Computed values

With PBEsol, we obtain for ThPtGe in P63mc (compare: mixture) a V_0 (PBEsol) of 21.17 A^3/atom and an E_f (PBEsol) of -1.109 eV/atom.
With PBEsol, we obtain for Be4MgTeSe4 in P2_1 (compare: mixture) a V_0 (PBEsol) of 19.49 A^3/atom and an E_f (PBEsol) of -0.765 eV/atom.
Calculations on Ru7B3 in P6_3mc (compare: mixture) with PBEsol yield a V_0 (PBEsol) of 11.18 A^3/atom and an E_f (PBEsol) of -0.144 eV/atom. Measurements on Ru7B3 (P63mc) find a volume of 11.37 Å³/atom (diffraction).
With PBEsol, we obtain for Ga3Ti5 in I4/mcm (compare: elements) a V_0 (PBEsol) of 15.74 A^3/atom, an E_f (PBEsol) of -0.459 eV/atom and a maximum local magnetic moment (PBEsol) of 0.34 μB. Experiment gives Ga3Ti5 (P63/mcm) a volume of 16.55 Å³/atom (diffraction).